[DFT (r2SCAN)] MnCa₂BaPHF₄ (R3m, #160): energy of formation = -2.80 eV/atom
[DFT (r2SCAN)] MgBa₂O₃ (C2/c, #15), (010) slab: ionization energy = 2.93 eV
[DFT (r2SCAN)] Mo₄AlN₈ (P3̄, #147), no spin: calculated band gap = 0.41 eV
[hybrid DFT (HSE06)] InAgS₂ (P2₁/m, #11): calculated band gap = 1.96 eV; vs measured: InAgS2 (chalcopyrite, I-42d): band gap = 1.9 eV (direct, at unspecified low temperature, electroreflectance)
[r2SCAN+rVV10] MoNaKO₂F₄ (P4/nmm, #129), (211) slab: surface energy = 0.15 J/m2
[DFT (r2SCAN)] Co3Ni4Pt (Pmmm): volume = 11.4 Å³/atom
[DFT (r2SCAN)] Sn₂WV (P3̄m1, #164): energy of formation = 0.01 eV/atom
[DFT (r2SCAN)] Fe₄Lu₂GeSiC₂ (Amm2, #38): shear modulus = 81 GPa, Young's modulus = 204 GPa
[r2SCAN+rVV10] ZnTi2GeS6 (Pmn21), no spin: volume = 20.8 Å³/atom
[DFT (r2SCAN)] Al₂Co (P6̄2m, #189): net moment = 0.00 μB/atom
[HSE06 with independent particles] scheelite-type VScO₄, wavelength: 589: absorption coefficient at 589 nm on HSE06's bands = 0 per μm, electronic permittivity by independent particles on HSE06's bands = 5.08, Abbe number on HSE06's bands = 21.6
[r2SCAN+U] Co₂SrGeO₆ (C2/m, #12): density = 5.11 g/cm³, energy above competing phases = -10 meV/atom
[r2SCAN+rVV10] Ta2WO7 (P2/c): net moment = 0.00 μB/atom
[DFT (r2SCAN)] Nb₆InTe₃Se₅ (P6̄, #174): density = 7.33 g/cm³, energy above competing phases = 21 meV/atom, cohesive energy = 4.81 eV/atom, states at Fermi level = 0.28 per eV per atom
[r2SCAN0] SmLa₂Ca₈O₉ (Cmmm, #65): energy of formation = -2.84 eV/atom
[r2SCAN+U] Fe₂O₅P (I4₁/amd, #141): largest atomic moment = 3.80 μB, magnetisation = 0.00 T, lead of parallel spins over the best other order = -53 meV per magnetic atom; vs measured: Fe2O5P (Pnma): ordered moment = 4.22 μB (for Fe, the larger of two iron sites, at 12.1 K)
[G0W0@r2SCAN] C₂NF₃ (R3m, #160): calculated least direct gap by G0W0 with spin-orbit coupling = 13.07 eV, calculated excess of the least direct gap over the band gap by G0W0 with spin-orbit coupling = 0.00 eV
[r2SCAN+rVV10] Ti3PtP2 (Pmc21): calculated band gap = 0.00 eV
[r2SCAN+U] TiSrO₂ (Pmma, #51): net moment = 0.00 μB/atom
[HSE06+D3] NbScF₇ (P2₁, #4): volume = 12.6 Å³/atom
[DFT (r2SCAN)] CaIrAs (P213): phonon-limited resistivity at 300 K = 43.5 μΩ cm
[r2SCAN+U] Ti₂BaO₄ (C2, #5): volume = 17.0 Å³/atom
[DFT (r2SCAN)] Sr4CaSi2 (C2/c): density = 2.95 g/cm³, energy above competing phases = 60 meV/atom, cohesive energy = 3.03 eV/atom, states at Fermi level = 0.11 per eV per atom
[r2SCAN+rVV10] In₂Ge₃Sb₂ (P3, #143): density = 5.50 g/cm³, energy above competing phases = 79 meV/atom, cohesive energy = 3.33 eV/atom, states at Fermi level = 0.11 per eV per atom